Calculated properties

mBEEF predicts that cubic SrPdF6 in #225 (+3% biaxial strain in the (001) plane) has a V/N of 21.1 Å3/atom.

r2SCAN gives cubic Au4Ca4Bi3Sb in #215 a V/N of 27.0 Å3/atom.

LDA predicts that trigonal V6N2O in #162 has a V/N of 10.1 Å3/atom.

PBEsol predicts that Heusler HfPd2Sn in #225 (-1.6% biaxial strain in the (001) plane) has a V/N of 17.4 Å3/atom.

LDA gives BaMgPd2Zn2 in P-3m1 a V/N of 20.1 Å3/atom.

PET-OMAD-S (machine-learned potential) gives orthorhombic W3Nb in #63 a V/N of 16.1 Å3/atom.

optPBE-vdW predicts that Mg2CdSe3 in Cc has a V/N of 27.9 Å3/atom.

PBEsol gives MgHgO2 in C2/c a V/N of 13.0 Å3/atom.

PBEsol predicts that tetragonal Zn2SnPbSb4 in #82 (at 3 GPa) has a V/N of 29.9 Å3/atom.

optPBE-vdW predicts that monoclinic Cd3HgZn2Se6 in #8 has a V/N of 28.1 Å3/atom.

PBEsol predicts that cubic CoS in #216 has a V/N of 14.6 Å3/atom. When CoS (P63/mmc) is measured, the volume is 12.66 Å³/atom (diffraction).

PET-OMat-S (machine-learned potential) predicts that Ag2CdGeS4 in I-42m (-2% uniaxial strain along [100]) has a V/N of 23.5 Å3/atom.

LDA predicts that hexagonal KO in #194 has a V/N of 16.2 Å3/atom. In the lab, KO (Cmce) shows a volume of 19.10 Å³/atom (diffraction).

SevenNet-0 (machine-learned potential) predicts that Sc3Sb2Te in P-3m1 has a V/N of 25.9 Å3/atom.

PET-OMAD-S (machine-learned potential) gives SrCaS6 in P-4 a V/N of 20.3 Å3/atom.

PET-OMAD-S (machine-learned potential) gives orthorhombic W2RuAl in #65 a V/N of 14.8 Å3/atom.

r²SCAN-L gives zircon-type YVO4 a V/N of 13.3 Å3/atom. When it is measured, the volume is 13.28 Å³/atom (diffraction).

PET-OMAD-S (machine-learned potential) gives trigonal CsRbLiRhBr6 in #156 a V/N of 30.0 Å3/atom.

PBEsol gives monoclinic Zn3Ge3P3SbAs2 in #8 a V/N of 21.9 Å3/atom.

PET-OMAD-S+D3(BJ) (machine-learned potential) gives monoclinic ZrSn2S2Se4 in #12 (at 2 GPa) a V/N of 21.8 Å3/atom.

LDA gives Y2ScInN4 in P4/mmm (-1.5% biaxial strain in the (001) plane) a V/N of 12.7 Å3/atom.

r2SCAN gives monoclinic RbMgAuSe2 in #13 a V/N of 28.6 Å3/atom.

PET-OMAD-S (machine-learned potential) predicts that Zr6AlSn in P4/mmm has a V/N of 20.8 Å3/atom.

SevenNet-l3i5 (machine-learned potential) gives rhombohedral Cd2Zn2S3Te in #160 a V/N of 25.2 Å3/atom.

SCAN+rVV10 gives cubic ordered In0.75Ga0.25N in #215 a V/N of 14.3 Å3/atom.

PET-OMat-S+D3(BJ) (machine-learned potential) predicts that orthorhombic KNbO3 in #38 has a V/N of 13.4 Å3/atom. Measurements on it find a volume of 12.94 Å³/atom (diffraction).

HSE06 gives tetragonal AgTlI2 in #140 (at 3 GPa) a V/N of 31.0 Å3/atom. Experiment gives AgTlI2 (I4/mcm) at ambient pressure a volume of 33.30 Å³/atom (diffraction).

SCAN predicts that orthorhombic YZrAg4 in #65 has a V/N of 19.7 Å3/atom.

MS1 gives tetragonal Sc2TaNbGe2 in #115 a V/N of 18.8 Å3/atom.

HSE06 gives orthorhombic ZnSnO3 in #38 a V/N of 16.7 Å3/atom.

PBEsol gives cubic HfCu4Ga in #216 a V/N of 13.4 Å3/atom.

PET-OMat-S (machine-learned potential) predicts that Ti2As in I4/mmm has a V/N of 16.1 Å3/atom.